{"compound": "ordered WSe₀.₅Te₁.₅", "space_group": "P3m1, No. 156", "system": "P3m1-type order, 7% pairs of dissimilar atoms", "method": "HSE06@PBE", "calculated bandgap [eV]": 1.13}
{"compound": "CuCo₂Li₃O₆", "space_group": "C2/m, No. 12", "method": "LDA+U", "remark": "doubtful", "maximum atom-resolved spin moment [μB]": 2.793}
{"compound": "Al₆CoRh₅", "space_group": "Cmmm, No. 65", "method": "PET-OMat-S (machine-learned potential)", "remark": "without LO-TO splitting", "highest phonon wavenumber at q = 0 (without LO–TO splitting) [1/cm]": 393}
{"compound": "hcp platinum", "method": "DFT-r2SCAN", "density of electronic states g(E) within roughly 0.2 eV on either side of the Fermi level [states/eV per atom]": 1.686, "Fermi velocity averaged over the Fermi surface [10⁵ m/s]": 4.159}
{"compound": "ordered AlIn₀.₅Ga₀.₅O₃", "space_group": "P-3m1, No. 164", "system": "under uniaxial strain of +0.75% in the [0001] direction", "method": "DFT-PBE", "calculated smallest direct gap [eV]": 3.017}
{"compound": "HfGeO4", "space_group": "Cmmm", "system": "on the lattice of TiGeO4", "method": "DFT-PBE", "static εr": 17.1}
{"compound": "cubic hafnia", "space_group": "Fm-3m, No. 225", "method": "DFT-r2SCAN", "remark": "doubtful: it includes the strain energy of another functional's geometry", "E_form [eV atom⁻¹]": -3.73, "measured": "HfO2 (P21/c): formation enthalpy -1117 kJ/mol (298 K)"}
{"compound": "MgGeO₂", "space_group": "Cmc2₁, No. 36", "system": "under uniaxial strain of +1.5% in the [010] direction", "method": "rev-vdW-DF2", "unit-cell parameter a [angstrom]": 4.278, "b-axis lattice constant [angstrom]": 4.578, "length of lattice vector c [angstrom]": 9.907, "crystal density [g cm⁻³]": 4.414, "average distance from each atom to its closest neighbor [angstrom]": 1.942, "minimum first-shell distance around Ge [angstrom]": 1.907}
{"compound": "SnInAg", "space_group": "F-43m, No. 216", "method": "PET-MAD-S 1.6 (machine-learned potential)", "average volume per atom [A^3/atom]": 25.9}
{"compound": "niobium(V) oxide", "space_group": "Cmmm, No. 65", "method": "DFT-PBE", "average volume per atom [A^3/atom]": 14.0, "measured": "Nb2O5 (C2/c): volume 11.91 Å³/atom (diffraction)"}
{"compound": "ReSeTe", "space_group": "P-3m1, No. 164", "method": "r²SCAN+rVV10", "magnetic moment per atom [Bohr magnetons per atom]": 0.32}
{"compound": "Ag", "space_group": "Fm-3m", "method": "DFT-PBE", "density of electronic states g(E) within roughly 0.2 eV on either side of the Fermi level [states/eV per atom]": 0.262, "Fermi velocity averaged over the Fermi surface [10⁵ m/s]": 14.23}
{"compound": "ordered Sc₀.₇₅In₀.₂₅N", "space_group": "P2₁/m, No. 11", "system": "+1.5% axial strain along [100] at fixed cross-section", "method": "DFT (LDA)", "calculated smallest direct gap [eV]": 0.779}
{"compound": "NiPtGe₂", "space_group": "Pmn2₁, No. 31", "method": "DFT-PBEsol", "density of electronic states g(E) within roughly 0.2 eV on either side of the Fermi level [states/eV per atom]": 0.323}
{"compound": "Pb2HfSnO6", "space_group": "Pmm2", "method": "DFT-PBEsol", "average volume per atom [A^3/atom]": 13.9}
{"compound": "HfCSi₄N₈", "space_group": "Pm, No. 6", "method": "r²SCAN+rVV10", "calculated smallest direct gap [eV]": 2.299}